DFT results

DD-r2SCANH with spin-orbit coupling run on LuYCl6 in R3 finished: calculated band gap = 7.97 eV
r2SCAN+D4 run on silicon tetrahydride in I-42m, no. 121 finished: calculated band gap = 6.42 eV
HSE06 run on CsKCaSi₄ (cesium potassium calcium silicide) in P2₁/m, no. 11 finished: calculated band gap = 2.08 eV
HSE06 run on SrBi₂O₄ (strontium bismuth oxide) in R-3m, no. 166 finished: calculated band gap = 3.28 eV
HSE06 run on lead pyroarsenate in C2/m, no. 12 finished: calculated band gap = 3.66 eV
r2SCAN+rVV10 run on tetrabromomethane in I-42m, no. 121 finished: calculated band gap = 2.79 eV
HSE06 run on Cs₃Hf₂F₁₁ (cesium hafnium fluoride) in I4/mmm, no. 139 finished: calculated band gap = 9.10 eV
GGA-PBE run on Fe2Ni2H in P4/mmm finished: calculated band gap = 0.00 eV
GW (G0W0 from r2SCAN) run on Sr₂TmNbO₆ (strontium thulium niobium oxide) in Imm2, no. 44 (remark: 4f levels left out) finished: calculated band gap = 5.12 eV
HSE06 run on Cs2NaLaAs2 in P-4m2 finished: calculated band gap = 1.97 eV
GGA-PBE run on Mg3OCl4 in Ima2 finished: calculated band gap = 4.87 eV
HSE06 run on YBC in Cmcm, no. 63 finished: calculated band gap = 0.00 eV
HSEsol run on RbPt₂S₂ (rubidium platinum sulfide) in P-6m2, no. 187 finished: calculated band gap = 2.10 eV
HSE06 run on Ra₂SrUO₆ (radium strontium uranium oxide) in P2₁/c, no. 14 finished: calculated band gap = 4.17 eV
HSE06 run on BaAl₂Te₄ (barium aluminum telluride) in I422, no. 97 finished: calculated band gap = 2.31 eV
r²SCAN run on BaY4Sb12 in Im-3 finished: calculated band gap = 0.00 eV
HSE06 run on Al₃BO₆ in Pmn2₁, no. 31 finished: calculated band gap = 7.70 eV
HSE06 run on KNaIn₂Te₄ (potassium sodium indium telluride) in I422, no. 97 finished: calculated band gap = 1.55 eV
r2SCAN+rVV10 run on Pt₅Bi₄Te₂ (platinum bismuth telluride) in P-3m1, no. 164, without spin polarization finished: calculated band gap = 0.00 eV
r2SCAN+U run on nickelous oxide in R-3m, no. 166 finished: calculated band gap = 3.41 eV; vs experiment: NiO (phase not stated): band gap 3.7 eV (from high-temperature measurements, conductivity and photoconductivity)
r2SCAN+rVV10 run on CaMg₂TeO₆ in R3, no. 146 finished: calculated band gap = 3.91 eV
evGW0 run on Dion–Jacobson CsBa₂Nb₃O₁₀ finished: calculated band gap = 3.31 eV; vs experiment: band gap 3.25 eV (powder, diffuse reflectance)
r²SCAN run on intermetallic Re₄Os₅Pd in Amm2, no. 38, without spin polarization finished: calculated band gap = 0.00 eV
HSE06 run on KNi₂F₆ (potassium nickel fluoride) in I-4m2, no. 119 finished: calculated band gap = 2.06 eV